First-principles data

According to rev-vdW-DF2, Mo1 S3 Se1 W1 in No. 156 (uniaxial strain ε = +1.2% along [0001]) (remark: without LO-TO splitting) has a highest Γ-point phonon frequency of 454 1/cm. At the DFT (r2SCAN) level, Ge3 S1 Se2 Y6 in No. 12 (biaxial ε_∥ = +0.75%, (001) plane) (remark: without LO-TO splitting) shows a highest Γ-point phonon frequency of 217 1/cm. According to DFT (r2SCAN), WC-type MoN in P-6m2 (+2.25% shear strain between [1-100] and [11-20]) (remark: without LO-TO splitting) has a highest Γ-point phonon frequency of 508 1/cm. According to HSEsol, Hf1 Ni2 Si2 in No. 139 (external pressure of 5 GPa) (remark: without LO-TO splitting) has a highest Γ-point phonon frequency of 536 1/cm. According to DFT (PBEsol), scandium tantalate in No. 13 (using the ScBiO₄ cell parameters) (remark: without LO-TO splitting) has a highest Γ-point phonon frequency of 744 1/cm. At the rVV10 level, galena (PbS) in Fm-3m (+4.5% shear strain between [110] and [001]) (remark: without LO-TO splitting) shows a highest Γ-point phonon frequency of 74 1/cm. Experiment gives unstrained PbS (Fm-3m) a highest zone-centre phonon of 65.04 cm⁻¹ (300 K, zone-centre TO phonon). At the hybrid DFT (HSE06) level, Al1 W1 in No. 227 (remark: without LO-TO splitting) shows a highest Γ-point phonon frequency of 359 1/cm. According to DFT (r2SCAN), H1 N1 Ti1 in No. 216 (using the ZrNH cell parameters) (remark: without LO-TO splitting) has a highest Γ-point phonon frequency of 850 1/cm. At the DFT (r2SCAN) level, Bi1 Ga4 P3 in No. 215 (remark: without LO-TO splitting) shows a highest Γ-point phonon frequency of 331 1/cm. According to r²SCAN+D3(BJ), chalcopyrite copper aluminum diselenide in No. 122 (remark: without LO-TO splitting) has a highest Γ-point phonon frequency of 374 1/cm. At the DFT (r2SCAN) level, D022 VPd₃ in No. 139 (biaxial ε_∥ = +2%, (001) plane) (remark: without LO-TO splitting) shows a highest Γ-point phonon frequency of 207 1/cm. According to HISS, Mo3As in Pm-3n (remark: without LO-TO splitting) has a highest Γ-point phonon frequency of 297 1/cm.